## Hf2VTiO8 in C222
r²SCAN results
remark: doubtful: it includes the strain energy of another functional's geometry
ΔH_f: -3.30 eV/atom

## CaF2-type CoSi2
GGA-PBEsol results
density of electronic states g(E) within roughly 0.2 eV on either side of the Fermi level: 0.348 states/eV per atom
average Fermi velocity: 7.451 10⁵ m/s

## hexagonal TaFeS4 in P-6m2, +1.5% biaxial strain in the (0001) plane
PBE+D3(BJ) results
volume: 17.7 Å³/atom

## trigonal ordered Si0.5Ge0.25Sn0.25 in P3m1
GGA-PBEsol results
wavenumber of the lowest-lying optical phonon at the Brillouin zone centre (negative if imaginary): 57.44 cm^-1

## ScSbSe2Te, two-dimensional crystal, +1% biaxial strain in its plane
GGA-PBE results
remark: doubtful
EA: 4.99 eV

## RuSbS in P21/c
GLLB-SC results
calculated VBM–CBM gap: 1.42 eV

## Ag2CrNiO4 in C2/c
r²SCAN results
net magnetization: 0.50 Bohr magnetons per atom

## orthorhombic B3PAs2 in Imm2
GGA-PBEsol results
calculated VBM–CBM gap: 1.01 eV

## cubic PbSb in Fm-3m
GGA-PBEsol results
remark: doubtful: the k-mesh, or the interpolation on it, may be too coarse
density of electronic states g(E) within roughly 0.2 eV on either side of the Fermi level: 0.734 states/eV per atom
average Fermi velocity: 11.38 10⁵ m/s

## Mg5ZnO6 in Cmmm
r2SCANh results
calculated E_g (direct): 5.570 eV

## rhombohedral ordered W0.5Mo0.5S2 in R3m, +1.5% uniaxial strain along [1-100], other dimensions held
GFN1-xTB (tight binding) results
remark: doubtful: it relaxed to a cell whose proportions differ from the given one's by over 8%
E_strain: 2.036 meV per atom
σ (uniaxial, tension positive): 2.523 GPa

## In8Te2Se5S, two-dimensional crystal
HSE06@PBE results
ionization energy: 6.19 eV

## trigonal Mn3CdTe4 in P-3m1
r²SCAN results
largest on-site spin moment: 4.221 μ_B

## H2ZnO2, two-dimensional crystal, +1% biaxial strain in its plane
PET-OMat-S (machine-learned potential) results
wavenumber of the lowest-lying optical phonon at the Brillouin zone centre (negative if imaginary): 205.9 cm^-1

## cubic TiHfCaBaO6 in F-43m
MACE-MPA-0+D3(BJ) (machine-learned potential) results
ΔH_f: -3.42 eV/atom

## 2H-AlCuO2 in P63/mmc, -4.5% uniaxial strain along [0001]
GGA-PBEsol results
volume: 9.8 Å³/atom
experiment: unstrained AlCuO2 (P63/mmc): volume 9.99 Å³/atom (diffraction)

## trigonal Sn2AgLi in P-3m1
revTPSS results
density of electronic states g(E) within roughly 0.2 eV on either side of the Fermi level: 0.380 states/eV per atom
average Fermi velocity: 9.496 10⁵ m/s

## Bi2ScFeO6 in R3
PET-OMat-S (machine-learned potential) results
C44: 44.44 GPa
Poisson's ratio (Voigt–Reuss–Hill average): 0.298
polycrystalline P-wave velocity: 4.702 km/s
v_t (polycrystal): 2.522 km/s
Debye temperature Θ_D from the average sound velocity: 352.4 K

## tetragonal TiZrHf2Se8 in P-42m
HSE results
calculated E_g (direct): 1.024 eV

## InTe in P63/mmc
r2SCAN+D3(BJ) results
volume: 36.1 Å³/atom
experiment: InTe (Fm-3m): volume 29.22 Å³/atom (diffraction)

## monoclinic MgGeSi2O7 in C2
GGA-PBE results
wavenumber of the lowest-lying optical phonon at the Brillouin zone centre (negative if imaginary): -95.95 cm^-1

## orthorhombic Sn2Au2CuAg in Immm
GGA-PBE results
maximum first-shell bond length around tin: 3.116 Å

## orthorhombic Zr2SrBaO6 in Cmcm, +1.6% biaxial strain in the (001) plane
mBJ results
remark: doubtful
hole effective mass (harmonic mean over directions): 3.889 m_0

## monoclinic AlAgB4C4 in P2/m, -0.5% uniaxial strain along [001]
GGA-PBE results
remark: doubtful: the k-points may have missed a band edge, or a crossing of bands
calculated VBM–CBM gap: 0.19 eV